{"formula": "Hg₃MgS₂Se₂", "sg": "No. 160", "xc": "PBEsol", "volume [Å³ per atom]": 26.4}
{"formula": "Co2FeAl", "sg": "Fm-3m", "case": "+1.5% uniaxial strain along [111]", "measured": "CoFe0.5Al0.5 (Pm-3m): ordered moment = 2.68 μB (film, 10 nm, for Fe, 300 K, XMCD sum rules)", "xc": "PBEsol", "density of states within about 0.2 eV of the Fermi level [states/eV per atom]": 0.278, "mean Fermi velocity [10⁵ m/s]": 6.015, "spin polarisation near the Fermi level [%]": 56.67, "largest spin moment on one atom [μB]": 2.740, "energy relative to the unstrained cell [meV/atom]": 2.744, "uniaxial stress, positive in tension [GPa]": 5.164}
{"formula": "ordered Sn₀.₈Ge₀.₂Te", "sg": "No. 79", "xc": "r2SCAN+rVV10", "electron effective mass [electron masses]": 0.18}
{"formula": "Se₄Te₂W₃", "sg": "No. 164", "xc": "r2SCAN-L", "density of states within about 0.2 eV of the Fermi level [states/eV per atom]": 0.311}
{"formula": "Cr₄V₃W₅", "sg": "No. 44", "xc": "LDA", "calculated band gap [eV]": 0.00}
{"formula": "Ga₂S₃TeTl₂", "sg": "No. 156", "case": "P = 0.5 GPa", "xc": "HSE06+D3(BJ)", "calculated band gap [eV]": 0.71}
{"formula": "Ir₂Ru", "sg": "No. 71", "xc": "r²SCAN", "volume [Å³ per atom]": 14.0}
{"formula": "AlRuZr", "sg": "No. 63", "xc": "r²SCAN", "volume [Å³ per atom]": 17.1}
{"formula": "AlCu₂Pt", "sg": "No. 123", "xc": "MACE-MPA-0 (machine-learned potential)", "shear modulus (Hill average) [GPa]": 59.53, "Young's modulus (Hill average) [GPa]": 159.8, "elastic constant C11 [GPa]": 205.8, "elastic constant C12 [GPa]": 166.7, "elastic constant C13 [GPa]": 130.8, "elastic constant C33 [GPa]": 246.5}
{"formula": "Ga₂Se₃", "sg": "No. 62", "case": "lattice fixed to that of Sb₂Se₃", "xc": "rVV10", "lowest optical phonon at the zone centre (negative if imaginary) [cm⁻¹]": -50.34}
{"formula": "CaI₆RbSb", "sg": "No. 149", "xc": "r²SCAN", "formation energy [eV per atom]": -1.33}
{"formula": "HgMg₂STe₂", "sg": "No. 44", "xc": "revTPSS", "calculated band gap [eV]": 1.12}